When ordered K$_{0.5}$Na$_{2.5}$H$_{2}$F (space group No. 65) is calculated with r²SCAN+D4, the static relative permittivity is 10.
We ran revPBE0 on Ga$_{4}$MnRe$_{3}$Si$_{4}$ (space group No. 107) (ε_[110] = -1.5%, uniaxial) and found that its calculated E$_{gap}$ is 1.6 eV.
When ordered AlAs$_{0.4}$Sb$_{0.6}$ (space group No. 119) is calculated with DFT (PBEsol), the V/N is 27 Å³/atom.
When TiSe2 (P-3m1) is measured, the volume is 21.80 Å³/atom (diffraction). When TiSe2 (space group P21/c) is calculated with LDA+U, the V/N is 20 Å³/atom.
When AgBiMg (space group No. 129) is calculated with PET-MAD-S 1.6 (machine-learned potential), the Hill shear modulus is 11.68 GPa, the Young's modulus (Voigt–Reuss–Hill average) is 32.53 GPa, the C$_{11}$ is 84.30 GPa, the C$_{12}$ is 18.89 GPa, the C$_{13}$ is 44.80 GPa and the C$_{33}$ is 70.82 GPa.
When BiOS$_{2}$Sb (space group No. 129) is calculated with r²SCAN+D3(BJ), the formation energy is -0.8 eV/atom.
When LiScTe2 (space group P3m1) is calculated with DFT (r2SCAN), the calculated smallest direct gap is 1.596 eV.
We ran DFT (r2SCAN) on MgScCu4 (space group F-43m) (-1% uniaxial strain along [111]) and found that its lowest zone-center optical phonon frequency (negative if imaginary) is 119.2 cm-1.
We ran DFT (LDA) on HfPd$_{5}$Zn (space group No. 123) and found that its formation energy is -0.6 eV/atom.
We ran DFT (PBEsol) on ordered TiPtSn$_{0.5}$Si$_{0.5}$ (space group No. 115) and found that its Hill shear modulus is 67.59 GPa, its Young's modulus (Voigt–Reuss–Hill average) is 178.4 GPa, its frequency of the highest optical mode at Γ in the computed cell is 340.4 cm-1, its E$_{mix}$ (ref. TiPtSn and TiPtSi, both F$\bar{4}$3m) is 21.61 meV atom⁻¹, its Voigt-Reuss-Hill Poisson ratio ν$_{VRH}$ is 0.320 and its v$_{L}$ (polycrystal) is 5.118 km s⁻¹.
When Au$_{4}$BC (space group No. 123) is calculated with vdW-DF-cx, the V/N is 15 Å³/atom.
We ran DFT (PBEsol) on CaCd2ZnTe4 (space group R3m) and found that its electron band mass is 0.10 m0.